Benchmark for Dy2Co3Si5 (C2/c)

Volume: calculated: r²SCAN 14.55 Å³/atom; GGA-PBE 14.79 Å³/atom | experiment: 14.69 Å³/atom (diffraction)